DFT results

crystal & symmetry & observed & functional & remark & magnetic moment per atom [μ_B/atom] \\
\hline
Al2TiO5 & Cm, No. 8 & - & DFT-HSE06 & - & 0.00 \\
MoB & P2_1/m, No. 11 & - & DFT-r2SCAN & - & 0.00 \\
PtI2 & R-3, No. 148 & - & DFT-r2SCAN & - & 0.00 \\
2H-TaTe2 & - & - & r2SCAN+rVV10 & - & 0.00 \\
SiC & Pnnm & - & DFT-r2SCAN & - & 0.00 \\
Na4NiO3 & Cc, No. 9 & - & r2SCAN+U & the magnetic order is undecided & 0.00 \\
LiMo3N4 & R3m, No. 160 & - & DFT-r2SCAN & - & 0.00 \\
Zr4C3O & Pm-3m & - & DFT-r2SCAN & - & 0.00 \\
TlIn(PO4)F & Pna2_1, No. 33 & - & DFT-HSE06 & - & 0.00 \\
K3O & P6_3/mcm, No. 193 & - & r2SCAN+rVV10 & - & 0.00 \\
Cr4SiB4 & Immm, No. 71 & - & DFT-r2SCAN & - & 0.00 \\
KTmSe2 & R-3m, No. 166 & saturation moment per atom 1.55 μB (in a saturating field, along c, 2 K, isothermal magnetization) & r2SCAN+rVV10 & 4f moments left out & 0.00 \\